DFT results

DFT-PBEsol predicts that NbMoAgAl5 in Pmm2 (remark: without LO-TO splitting) has a highest phonon wavenumber at q = 0 (without LO–TO splitting) of 375 cm⁻¹.
DFT-PBEsol predicts that LaAu5 in F-43m (remark: without LO-TO splitting) has a highest phonon wavenumber at q = 0 (without LO–TO splitting) of 216 cm⁻¹.
PET-OMat-S (machine-learned potential) gives Al6Cu3PtRu2 in P4/mmm (remark: without LO-TO splitting) a highest phonon wavenumber at q = 0 (without LO–TO splitting) of 403 cm⁻¹.
DFT-PBEsol predicts that Co4CuPt in P-6 (remark: without LO-TO splitting) has a highest phonon wavenumber at q = 0 (without LO–TO splitting) of 276 cm⁻¹.
DFT-PBEsol gives BaSr2Ti3O9 in P4/mmm (+2% biaxial strain in the (100) plane) (remark: without LO-TO splitting) a highest phonon wavenumber at q = 0 (without LO–TO splitting) of 705 cm⁻¹.
PET-MAD-S 1.6 (machine-learned potential) predicts that As3Ga2In4P3 in P-4m2 (remark: without LO-TO splitting) has a highest phonon wavenumber at q = 0 (without LO–TO splitting) of 337 cm⁻¹.
LC-ωPBE gives CdGa2S2Se2 in P1 (remark: without LO-TO splitting) a highest phonon wavenumber at q = 0 (without LO–TO splitting) of 384 cm⁻¹.
DFT-PBEsol predicts that InPtTi6 in Pm-3 (remark: without LO-TO splitting) has a highest phonon wavenumber at q = 0 (without LO–TO splitting) of 309 cm⁻¹.
PET-OMat-S (machine-learned potential) gives naquite (iron monosilicide) (remark: without LO-TO splitting) a highest phonon wavenumber at q = 0 (without LO–TO splitting) of 467 cm⁻¹. In the lab, FeSi (P213) shows a highest zone-centre phonon of 454 cm⁻¹ (cubic B20, single crystal, 4 K, far-infrared reflectivity).
DFT-PBEsol predicts that Ag4Pb in R-3m (remark: without LO-TO splitting) has a highest phonon wavenumber at q = 0 (without LO–TO splitting) of 174 cm⁻¹.
DFT (LDA) predicts that FeLi4P2 in Immm (remark: without LO-TO splitting) has a highest phonon wavenumber at q = 0 (without LO–TO splitting) of 476 cm⁻¹.
DFT-PBEsol gives Ba5Sn in P4/mmm (remark: without LO-TO splitting) a highest phonon wavenumber at q = 0 (without LO–TO splitting) of 118 cm⁻¹.